Computed values

Task: estimate the HSE06 result for Ba2ZnF6 (P-3m1, #164) (uniaxial strain ε = -1.5% along [0001]).
Answer: calculated Eg 8.3 eV

Q: What does BLYP give for Ag5Ge (C2/m, #12)?
A: The heat of formation is 0.1 eV atom⁻¹.

Q: What does r²SCANh give for Li3BrICl (Cc, #9) (+1.5% equibiaxial strain in (100), other strain components zero)?
A: The calculated Eg (direct) is 5.593 eV.

Task: estimate the PET-OMat-S (machine-learned potential) result for Lu2Sc2InN5 (R3m, #160).
Answer: volume per atom 13 A^3/atom

Q: What does PBEsol give for Sr2ZnAl7 (P-4m2, #115)?
A: The calculated Eg is 0.0 eV.

Q: What does r2SCAN give for Zr4AgGa (I422) (-2.4% uniaxial strain along [100]) (remark: without LO-TO splitting)?
A: The highest optical phonon frequency at Γ is 246 cm^-1.

Q: What does PBEsol give for ZrTi2CuGa2 (I4/mmm, #139)?
A: The lowest Γ-point phonon frequency excluding acoustic modes (imaginary reported as negative) is 89.91 cm^-1.

Q: What does PBEsol give for Mg6TeS5 (P31m, #157)?
A: The me* is 0.24 m_0.

Task: estimate the r2SCAN result for CsY2TlTe4 (P-6m2).
Answer: heat of formation -1.5 eV atom⁻¹

Experimentally, unstrained NbAs (I41md) has a volume of 17.39 Å³/atom (diffraction).
Q: What does BLYP give for NbAs (I41md) (+2.4% biaxial strain in the (100) plane)?
A: The volume per atom is 19 A^3/atom.

Q: What does PBEsol give for ordered Mo0.75W0.25N (P-6m2, #187) (uniaxially strained by +1.6% along [11-20], zero transverse strain)?
A: The calculated Eg is 0.0 eV.

Q: What does r2SCAN give for In4AuSbAs4 (Imm2, #44)?
A: The mass per unit volume is 6.219 g/cm3, the mean nearest-neighbour distance is 2.607 Å, the unit cell dimension a is 4.304 Å, the length of lattice vector b is 22.16 Å, the c-axis length is 6.033 Å and the Sb–neighbour distance averaged over the 4 closest atoms is 2.768 Å.